Simulation summary

| formula | symmetry | system | theory | result | lab value |
|---|---|---|---|---|---|
| HfZr2TiO8 (hafnium zirconium titanium oxide) | P-42m | under uniaxial strain of -0.75% in the [001] direction | DFT-PBEsol | volume per atom 10.6 Å3/atom | - |
| Bi3SbTe6 | R3m | under biaxial strain of -1% in the (0001) plane | PET-MAD-S 1.6+D3(BJ) (machine-learned potential) | volume per atom 34.1 Å3/atom | - |
| GaAl3N4 (gallium aluminum nitride) | P3m1 | - | DFT-PBEsol | calculated band gap 3.21 eV | Al0.75Ga0.25N (alloy, wurtzite, P63mc): band gap = 5.25 eV (film, 300 K, deep-UV photoluminescence) |
| CoAuSn8 intermetallic | C222 | - | SevenNet-0 (machine-learned potential) | isotropic shear modulus μ (Hill approximation) 9.35 GPa; Young's modulus E in the Hill approximation 26.46 GPa; Poisson's ratio (Hill) 0.414; longitudinal sound speed in the polycrystalline material 2.805 km/s; transverse sound velocity vt of the polycrystalline aggregate 1.072 km/s; Debye temperature ΘD from the average sound velocity 124.5 K | - |